According to SCAN+rVV10, InAlGaP3 [Cc, #9] (remark: doubtful) has an average electron effective mass of 0.36 m_0.
At the LDA level, Mg2AgGaTe4 [I-42m] shows an average electron effective mass of 0.12 m_0.
According to CAM-B3LYP, Rb4I3BrF4 [Amm2, #38] (+0.5% [001] uniaxial strain) has a calculated smallest direct gap of 5.777 eV.
According to PBEsol, Mg2Sc3Cu [P4/mmm] has a mean atomic volume of 21 Å3/atom.
According to mBEEF, WPt [Pmma, #51] (same cell size and shape as TaPt) has a calculated VBM–CBM gap of 0.0 eV.
At the SevenNet-0 (machine-learned potential) level, LiPS [P2_1/m, #11] (remark: doubtful: it relaxed to a cell whose proportions differ from the given one's by over 8%) shows a mean atomic volume of 19 Å3/atom.
According to HSEsol+SOC, CoPtSi4 [R-3m, #166] has a mean atomic volume of 14 Å3/atom.
According to r2SCAN, Ti4Ag [I4/mmm, #139] has a density of states within about 0.2 eV of the Fermi energy of 1.216 states/eV per atom, an orientationally averaged unscreened plasma frequency of 3.143 eV, an unscreened plasma energy in the basal plane of 3.074 eV, a c-axis Drude plasma frequency of 3.275 eV, a product of resistivity and electron mean free path, averaged over directions of 11.95 10⁻¹⁶ Ω m² and a product of resistivity and electron mean free path in the ab plane of 12.91 10⁻¹⁶ Ω m².
According to PET-OMAD-S (machine-learned potential), BaSr3Pd4Ag2 [C2] has a shear sound speed (polycrystalline) of 1.787 km s⁻¹ and a Debye temperature from elastic constants of 206.5 K.
At the LDA level, GeZr2S3Se3 [P3m1, #156] (-1.5% isotropic strain within the (10-10) plane) shows an energy relative to the unstrained structure of 2.868 meV atom⁻¹ and an avg. in-plane stress (+ = tension) of -1.490 GPa.
According to revTPSS, ZrPb3O8 [C222, #21] (remark: doubtful: it includes the strain energy of another functional's geometry) has an energy of mixing ΔE_mix (reference states: PbO2 and ZrO2, both in space group I41/amd) of 18.54 meV atom⁻¹.
According to r2SCAN+rVV10, Sn2ZrS3Te3 [P3m1] (remark: without LO-TO splitting) has a highest optical phonon frequency at Γ of 313 cm⁻¹.
According to rVV10, Li2MoBr6 [R-3] has a formation enthalpy of -1.3 eV per atom.
According to PBEsol, ordered Sr0.5Ca0.5AuGa [P-3m1, #164] (-1.5% [1-100] uniaxial strain) has a lowest q = 0 optical phonon frequency ν_opt (minus sign if imaginary) of 57.80 cm⁻¹.
According to M05-2X, Al3PAs2 [I-4m2] has a calculated smallest direct gap of 4.670 eV.
At the r2SCAN-L level, Ti2Sn [P6_3/mmc, #194] shows a mean atomic volume of 18 Å3/atom. In the lab, it shows a volume of 17.81 Å³/atom (diffraction).
According to PBEsol, SrNb2Ir2 [I4/mmm, #139] has a lowest q = 0 optical phonon frequency ν_opt (minus sign if imaginary) of 118.6 cm⁻¹.
According to mBJ, Au2HgSiSSe3 [Cm, #8] has a calculated smallest direct gap of 1.191 eV.
At the r2SCAN level, TiCo2Ge [Fm-3m] (+1% biaxial strain in the (110) plane) shows a net magnetization of 0.5 μ_B/atom. In the lab, unstrained TiCo2Ge (L2_1 Heusler, Fm-3m) shows a saturation moment per atom of 0.485 μB (5 K, SQUID magnetometry).
At the r2SCAN level, ordered Mg0.5Zn0.5O [C2/m, #12] shows a minimum first-shell distance around Zn of 2.127 Å and a longest center-to-vertex distance in the Zn coordination polyhedron of 2.138 Å.
At the HSE06 level, PdNiAuIn [Pmmm, #47] (-3% isotropic strain within the (001) plane) (remark: doubtful) shows a mean Fermi speed of 6.923 10⁵ m/s.
At the HSE06 level, C11b MoGe2 (+0.8% [001] uniaxial strain) (remark: without LO-TO splitting) shows a highest optical phonon frequency at Γ of 274 cm⁻¹.
According to r2SCAN, MgSiO3 post-perovskite [Cmcm] (-1% uniaxial strain along [010]) has an energy relative to the unstrained structure of 1.057 meV atom⁻¹ and a uniaxial stress (+ tensile, − compressive) of -4.175 GPa.
According to PET-OMat-S (machine-learned potential), Pb3SnSeTe3 [P4/mmm] (remark: without LO-TO splitting) has a highest optical phonon frequency at Γ of 117 cm⁻¹.